DFT results

rhombohedral LaAlO3 (R-3c) by r2SCAN -> volume 10.9 Å³/atom; vs observed: volume = 11.05 Å³/atom (diffraction)
V3Re (Fm-3m) by r²SCAN-L -> volume 13.6 Å³/atom
LuAlTa2O8 (P2/m) by r2SCAN -> volume 11.5 Å³/atom
LaInSi2 (P-3m1), (11-20) in-plane biaxial strain of -4.5% by PET-OMAD-S (machine-learned potential) -> volume 21.8 Å³/atom